Q: What does GGA-PBEsol give for GaAlO3 (Cm) ((001) in-plane biaxial strain of +2%)?
A: The calculated smallest direct gap is 2.988 eV.
When GaAlO3 (alloy, R-3c) is measured, the band gap is 6.45 eV (film, XPS energy-loss onset).

Task: estimate the GFN1-xTB (tight binding) result for Pt (Fm-3m).
Answer: volume 17.3 Å³ per atom
Measurements on Pt (Fm-3m) find a volume of 15.08 Å³/atom (diffraction).

Q: What does GGA-PBE give for Na2Li2Se3O (P3m1)?
A: The density is 3.166 g/cm³, the mean distance to the nearest neighbour is 2.494 Å, the lattice constant a is 4.389 Å, the lattice constant c is 9.834 Å and the mean distance from the O site to its first shell of neighbours is 1.874 Å.

Q: What does PET-OMat-S (machine-learned potential) give for TiNbCo4 (Pmma) ((010) in-plane biaxial strain of +2.4%)?
A: The volume is 12.8 Å³ per atom.

Q: What does PBEsol+U give for Ba2TiSnO6 (Amm2) (ε_[001] = +1.6%, uniaxial)?
A: The volume is 13.7 Å³ per atom.

Task: estimate the PET-OMat-S+D3(BJ) (machine-learned potential) result for YAlN2 (P3m1).
Answer: bulk modulus 133 GPa

Q: What does GGA-PBE give for PdCo2RuGe2 (P-6m2)?
A: The volume is 13.5 Å³ per atom.

Task: estimate the GGA-PBEsol result for HfS2 (P21/c).
Answer: shear modulus (Hill average) 43.66 GPa and Young's modulus (Hill average) 109.5 GPa

Q: What does MACE-MPA-0 (machine-learned potential) give for Ba2AsTaO6 (Fm-3m) (remark: without LO-TO splitting)?
A: The top optical phonon is 719 cm⁻¹.

Task: estimate the GGA-PBEsol result for Cr2CN (P-6m2) ((10-10) in-plane biaxial strain of -1.2%).
Answer: density of states within about 0.2 eV of the Fermi level 0.450 states/eV per atom, energy relative to the unstrained cell 6.742 meV/atom and mean in-plane stress, positive in tension -11.39 GPa

Q: What does MACE-MPA-0 (machine-learned potential) give for Re3Mn3In2C2 (P-4m2) ((001) in-plane biaxial strain of -1.5%) (remark: not the ground state)?
A: The volume is 13.2 Å³ per atom.

Q: What does GGA-PBEsol give for Si5GeN8 (Pm) (ε_[100] = +0.75%, uniaxial)?
A: The volume is 10.8 Å³ per atom.